formula  space group  case  method  remark  calculated band gap Eg [eV]  measured
KNa2  P63/mmc  -  r2SCAN  -  0.00  -
BN2P  P21, no. 4  -  r2SCAN  -  1.23  -
lead hafnate (PbHfO3)  Amm2, no. 38  -  HSE06  -  3.70  PbHfO3 (perovskite, Pbam): band gap 3.4 eV (optical measurement)
Rb3GaO3  C2/m  -  HSE06  -  4.03  -
Li3Na5Nb8O24  R3, no. 146  -  evGW0  -  5.30  -
Ga5O12Pr3  Pm, no. 6  -  HSE06  4f levels left out  4.54  -
Cl2F2KSb  P21/m, no. 11  -  HSE06  -  4.78  -
NaCl-type potassium hydride  -  start: r²SCAN  GW (G0W0 from r2SCAN)  -  6.32  -
AgCa2Se4Y  Cmmm, no. 65  -  HSE06  -  2.64  -
K2PdBr6  Fm-3m  -  HSE06  -  1.19  -
ClISn  P21/c, no. 14  -  G0W0 with spin-orbit coupling  -  3.75  -
AlCoTh  C2/m, no. 12  -  r2SCAN  -  0.00  -
As3Cd4Rb  R-3m, no. 166  -  HSE06  -  0.06  -
NaSn2F5  Ccce  -  HSE06  -  4.51  -
AgHCO3  P-1  -  HSE06  -  3.33  -
CuNaTe  P4/nmm, no. 129  -  HSE06  -  1.74  -
CaPbTi2O6  Pmm2  -  r2SCAN  -  2.81  -
BeO4Rb2Si  Cmc21, no. 36  -  HSE06  -  6.14  -
CaNaSb  P-62m, no. 189  -  GW (G0W0 from r2SCAN)  -  1.97  -
O10S3Sr  P1, no. 1  -  HSE06  -  7.50  -
RbKI2  Fm-3m  -  HSE06  -  4.47  -
As2Cu2F2Sr3  R-3m, no. 166  -  HSE06  -  0.77  -
scandium iodide (ScI3)  P63/mmc, no. 194  -  G0W0 with spin-orbit coupling  -  3.39  -
FeSe2Tl  Fdd2, no. 43  -  HSE06  -  1.48  FeSe2Tl (C2/m): band gap 0.68 eV (electrical conductivity vs temperature)
potassium triselenide (K2Se3)  Cmc21, no. 36  -  HSE06  -  1.50  -
lithium aluminum disulfide (LiAlS2)  Pmc21, no. 26  -  HSE06  -  4.39  -
Cu2BrCl  R-3m  -  HSE06  -  2.05  -
NaAuO2  Cmcm  -  G0W0 with spin-orbit coupling  -  3.47  -
CuC4N3  Cc  -  an optimally tuned hybrid with spin-orbit coupling  -  5.48  -
Zn2H3(BF4)  Cm  -  HSE06+D3  -  5.88  -
MgO4Sc2  Imma, no. 74  -  HSE06  -  6.04  -
LiMg2N4Tc  Cmc21, no. 36  -  HSE06  -  3.31  -